Task: estimate the r2SCAN+rVV10 result for BaCuScTe3 (Cmcm) (remark: without LO-TO splitting).
Answer: highest-frequency Γ mode without LO–TO splitting 216 cm⁻¹

Task: estimate the r2SCAN+rVV10 result for TlNdTe2 (R-3m).
Answer: E_f -1.26 eV atom⁻¹

Q: What does r2SCAN+rVV10 give for Mg5TaO3N3 (P31m)?
A: The volume per atom is 12.5 Å³ per atom.

Task: estimate the DFT (r2SCAN) result for Rb2CaTiO4 (I-4).
Answer: volume per atom 19.3 Å³ per atom

Q: What does r2SCAN+rVV10 give for Pt2ZrSe6 (P-3m1)?
A: The E_f is -0.81 eV atom⁻¹.

Task: estimate the r2SCAN+D4 result for LuOCl (P4/nmm).
Answer: E_f -3.38 eV atom⁻¹
Experiment gives LuOCl (phase not stated) a formation enthalpy of -227 kcal/mol (298 K).

Task: estimate the DFT (r2SCAN) result for NiCr2S4 (C2/m) (remark: the magnetic order is undecided).
Answer: magnetic moment 0.00 Bohr magnetons per atom

Task: estimate the r2SCAN+rVV10, for the best-conducting or the mean polarisation result for NiAs-type VP (P63/mmc) (remark: above a zero of ε1 at 0.44 eV that is too damped to count).
Answer: energy of the lowest-lying plasmon mode for the most conducting or the mean polarization 21.50 eV

Q: What does DFT (r2SCAN) give for AcNi2 (P6/mmm)?
A: The E_f is -0.21 eV atom⁻¹.

Task: estimate the DFT (r2SCAN) result for LiBa4N2F3 (C2/m).
Answer: volume per atom 21.8 Å³ per atom

Task: estimate the DFT (r2SCAN) result for BaTc2P2 (I4/mmm).
Answer: volume per atom 20.4 Å³ per atom

Task: estimate the rev-vdW-DF2 result for Cs4HgTeF4 (P3m1).
Answer: E_f -2.20 eV atom⁻¹

Q: What does rev-vdW-DF2 give for demicheleite-(Br) (BiSBr) (Pnma)?
A: The E_f is -0.59 eV atom⁻¹.
Measurements on it find a formation enthalpy of -168.2 kJ/mol, or -0.5811 eV/atom (powder, 298 K, decomposition pressure measurements).

Q: What does r2SCAN+rVV10 give for HfBO (P-3m1)?
A: The volume per atom is 11.8 Å³ per atom.

Q: What does DFT (r2SCAN) give for CuTaCl6 (R-3)?
A: The high-frequency relative permittivity is 6.39, the frequency of the lowest-lying optical mode is 26 cm⁻¹, the maximum phonon frequency ω_max at Γ (with NAC) is 374 cm⁻¹ and the frequency of Cu vibrating in phase with its periodic images is 68 cm⁻¹.

Q: What does strained cells' stresses (r2SCAN) give for CuGaSeS (I212121)?
A: The input longitudinal modulus for the AMSET calculation is 124 GPa.

Q: What does DFT (r2SCAN) give for Tl2TiO3 (Cmcm)?
A: The magnetic moment is 0.00 Bohr magnetons per atom.

Task: estimate the PBEsol, quasi-harmonic to first order result for LiHo2Al (Fm-3m).
Answer: mean linear thermal expansivity at 300 K calculated with the PBEsol functional 11.1 ppm/°C, average αL (PBEsol, 300–1000 K) 11.7 ppm/°C and PBEsol Grüneisen parameter γ at 300 K 1.02

Task: estimate the G0W0 from r2SCAN result for argutite (GeO2) (start: r²SCAN).
Answer: lowest direct r2SCAN+G0W0 bandgap 4.41 eV and smallest vertical gap minus band gap by single-shot GW on r2SCAN orbitals 0.00 eV
Measurements on it find a band gap of 4.68 eV (rutile, 10 K, optical absorption).

Q: What does DFT-PBEsol give for W(PO4)N (Cmc21)?
A: The magnetic moment is 0.00 Bohr magnetons per atom.

Q: What does hybrid DFT (HSE06) give for Zn3O2S (Cmc21)?
A: The computed band gap Eg is 2.79 eV.

Task: estimate the hybrid DFT (HSE06) result for Cs2TiWN4 (I-4).
Answer: computed Eg^dir 2.51 eV and computed fundamental gap including spin–orbit effects 2.46 eV

Task: estimate the DFT (r2SCAN) result for La2CuSi3 (P-6m2).
Answer: magnetic moment 0.00 Bohr magnetons per atom

Q: What does r2SCAN+rVV10 give for BaCu8As4 (I4/m)?
A: The E_f is -0.28 eV atom⁻¹.